Calculated properties

When ThZrSb (I4/mmm, #139) is calculated with r²SCAN+rVV10, the volume per atom is 27 A^3/atom.
When Ti2Mo5S13 (R3) is calculated with LDA, the volume per atom is 16 A^3/atom.
When TlBi(AsO<sub>4</sub>)<sub>2</sub> (I-4m2, #119) is calculated with r²SCAN+rVV10, the volume per atom is 14 A^3/atom.
We ran r²SCAN+rVV10 on TlScTe2 (R-3m) and found that its volume per atom is 31 A^3/atom.
We ran r²SCAN+rVV10 on KCaPO4 (P3m1) and found that its volume per atom is 14 A^3/atom.
We ran r2SCAN on Lu<sub>3</sub>CoGa<sub>5</sub> (P-62m, #189) and found that its volume per atom is 18 A^3/atom.
When LiNH2 (I-4) is measured, the volume is 8.15 Å³/atom (diffraction). We ran r²SCAN+rVV10 on alpha-lithium amide (I-4, #82) and found that its volume per atom is 8 A^3/atom.
As measured, CuScO2 (R-3m) has a volume of 12.75 Å³/atom (diffraction). We ran HSE06 on rhombohedral copper scandium oxide and found that its volume per atom is 13 A^3/atom.
We ran r²SCAN+rVV10 on Zr<sub>3</sub>BiH<sub>5</sub> (P4/nmm, #129) (no spin) and found that its volume per atom is 12 A^3/atom.
When Bi2MoO6 (Pca21) is measured, the volume is 13.64 Å³/atom (diffraction). We ran r2SCAN on Bi<sub>2</sub>MoO<sub>6</sub> (Aea2, #41) and found that its volume per atom is 14 A^3/atom.
When Ta<sub>9</sub>Bi (Pmmn, #59) is calculated with r²SCAN+rVV10, the volume per atom is 20 A^3/atom.
As measured, Mn2Sb (P4/nmm) has a volume of 18.17 Å³/atom (diffraction). We ran r2SCAN on tetragonal dimanganese antimonide and found that its volume per atom is 19 A^3/atom.
When hexagonal PrPd₂H₂ (P6/mmm, no. 191) is calculated with r2SCAN, the volume per atom is 14 A^3/atom.
When Y<sub>3</sub>CNF<sub>2</sub> (R3m, #160) is calculated with r2SCAN, the volume per atom is 15 A^3/atom.
We ran r2SCAN on NaGaAlF<sub>7</sub> (Imma, #74) and found that its volume per atom is 13 A^3/atom.
As measured, RbK2GdV2O8 (P-3m1) has a volume of 17.03 Å³/atom (diffraction). When RbK2GdV2O8 (P-3m1) is calculated with r2SCAN, the volume per atom is 17 A^3/atom.